DFT results

DFT (PBEsol) gives Cs2N3Br (P4/mbm) a bulk elastic modulus of 16 GPa.
DFT (r2SCAN) predicts that NbPt (Pnma) has a bulk elastic modulus of 235 GPa.
MACE-MPA-0 (machine-learned potential) gives ScTi3N4 (P63/mmc) (on the lattice of YTi3N4) a bulk elastic modulus of 179 GPa.
DFT (PBEsol) gives TiNb5Ga2C2 (Amm2) (on the lattice of Zr5TiGa2C2) a bulk elastic modulus of 73 GPa.
DFT (PBEsol) predicts that alpha-Ta2C (P-3m1) has a bulk elastic modulus of 272 GPa.
DFT (PBEsol) predicts that Y4SnPTe2 (Imma) has a bulk elastic modulus of 69 GPa.
DFT (PBEsol) gives Mg5Co6Al (Immm) a bulk elastic modulus of 98 GPa.
DFT (PBEsol) gives Y2SnN (P63/mmc) a bulk elastic modulus of 101 GPa.
DFT (PBEsol) gives WMoCo (Imm2) a bulk elastic modulus of 272 GPa.
DFT (PBEsol) gives LiZrNiIn (P-43m) a bulk elastic modulus of 92 GPa.
MACE-MPA-0 (machine-learned potential) predicts that Zr3PtNiMnAl3 (P-6) has a bulk elastic modulus of 131 GPa.
BEEF-vdW gives AlS2 (P-1) (on the lattice of GaS2) a bulk elastic modulus of 15 GPa.
DFT (PBEsol) predicts that Ti2InSi (P4/mmm) has a bulk elastic modulus of 123 GPa.
rVV10 gives CClN (R3m) a bulk elastic modulus of 12 GPa.
DFT (PBEsol) predicts that Ba2SnBi5 (I4mm) has a bulk elastic modulus of 37 GPa.
SevenNet-l3i5 (machine-learned potential) gives In2Al4As5P (P3m1) a bulk elastic modulus of 59 GPa.
MACE-MPA-0 (machine-learned potential) gives Mn3Ge (Pm-3n) (on the lattice of Mo3Ge) a bulk elastic modulus of 18 GPa. Experimentally, unstrained Mn3Ge (hexagonal kagome, antiferromagnetic, P63/mmc) has a bulk modulus of 65.9 GPa (single crystal, 300 K, resonant ultrasound spectroscopy).
PET-OMat-S (machine-learned potential) gives TaPdCuIn (F-43m) a bulk elastic modulus of 150 GPa.
DFT (r2SCAN) predicts that ScHfAs (P4/nmm) (on the lattice of ScHfSb) has a bulk elastic modulus of 57 GPa.
DFT (r2SCAN) predicts that Be4FeSi (F-43m) has a bulk elastic modulus of 186 GPa.
MACE-MPA-0 (machine-learned potential) gives V2WFe2 (R-3m) a bulk elastic modulus of 196 GPa.
DFT (r2SCAN) predicts that K2FeSe2 (Ibam) has a bulk elastic modulus of 25 GPa.
PET-OMat-S (machine-learned potential) gives Hf6AlGaN (F-43m) a bulk elastic modulus of 132 GPa.
MACE-MPA-0 (machine-learned potential) predicts that Hf2Zr4CoSn2 (Amm2) has a bulk elastic modulus of 110 GPa.
DFT (PBEsol) predicts that Pt10AlGaAs2 (I4/mmm) has a bulk elastic modulus of 226 GPa.
MACE-MPA-0 (machine-learned potential) gives MgLuCu2 (Cmcm) a bulk elastic modulus of 62 GPa.
MACE-MPA-0 (machine-learned potential) predicts that LiFeBr2I2 (C2) (remark: doubtful: it relaxed to a cell whose proportions differ from the given one's by over 8%) has a bulk elastic modulus of 7 GPa.
SOGGA predicts that wurtzite HgSe has a bulk elastic modulus of 53 GPa. In the lab, HgSe (zinc blende, F-43m) shows a bulk modulus of 51.6 GPa (high-pressure elastic constant measurement).
PET-OMat-S (machine-learned potential) predicts that CoNi3Au2Sn8 (Pm) has a bulk elastic modulus of 85 GPa.
SevenNet-0 (machine-learned potential) gives Mn6Te5S (R32) (remark: not the ground state) a bulk elastic modulus of 42 GPa.
optPBE-vdW predicts that ZnAl2GeN4 (I-42m) has a bulk elastic modulus of 178 GPa.
MACE-MPA-0 (machine-learned potential) predicts that Nb2FeZn (P4/mmm) has a bulk elastic modulus of 172 GPa.